First-principles data

| Crystal | Symmetry | System | Method | Remark | Result | measured |
|---|---|---|---|---|---|---|
| cubic MoNiSi | F-43m, No. 216 | - | DFT-PBEsol | - | unit cell dimension a 5.539 Å | - |
| PdPtBrCl3 | - | free-standing 2D crystal | SevenNet-0 (machine-learned potential) | doubtful: it relaxed to a cell whose proportions differ from the given one's by over 8% | ΔE_f -0.46 eV atom⁻¹ | - |
| monoclinic BiSb3S3Te3 | Cm, No. 8 | free-standing 2D crystal, 1L | DFT (LDA) | doubtful | E_vac − E_CBM 4.71 eV | - |
| orthorhombic Zr2GaSb | Amm2, No. 38 | - | PET-OMAD-S (machine-learned potential) | - | ΔE_f -0.67 eV atom⁻¹ | - |
| CrFeSeTe | P3m1 | (11-20) surface, 3.9 Å film | MACE-MPA-0 (machine-learned potential) | - | E_surf 0.18 J/m^2 | - |
| rhombohedral Si2CGe | R3m, No. 160 | - | DFT-r2SCAN | doubtful: it includes the strain energy of another functional's geometry | ΔE_f 0.37 eV atom⁻¹ | - |
| tetragonal WPt | P4/mmm, No. 123 | - | DFT-PBE | - | V/N 15.6 Å³/atom | - |
| rhombohedral CsBe2BO3F2 | R32, No. 155 | - | B3LYP | - | computed largest eigenvalue gap in the neighborhood of the Fermi level 7.884 eV; computed energy of the lowest unoccupied state relative to the highest occupied state 7.884 eV | optical gap 8.23 eV (UV absorption edge) |
| (11-20) trigonal KLiNb2Se4 surface | P-3m1, No. 164 | 5.3 Å thick | PET-OMat-S (machine-learned potential) | - | E_surf 0.74 J/m^2 | - |
| monoclinic Y2Al3As2 | C2/m, No. 12 | - | PET-MAD-S 1.6 (machine-learned potential) | without LO-TO splitting | top zone-centre optical mode 283 cm⁻¹ | - |
| orthorhombic TiSnS4 | Imma, No. 74 | - | DFT-PBEsol | - | unit cell dimension a 6.853 Å; lattice parameter b 7.305 Å; c-axis length 10.16 Å; crystal density 3.851 g/cc; average nearest-neighbor distance 2.454 Å; separation of the closest pair of atoms 2.417 Å | - |
| InGa4Sb5 | R3m | (11-20) surface, 8.8 Å film | PBE+D3 | doubtful: it includes the strain energy of another functional's geometry | E_surf 0.54 J/m^2 | - |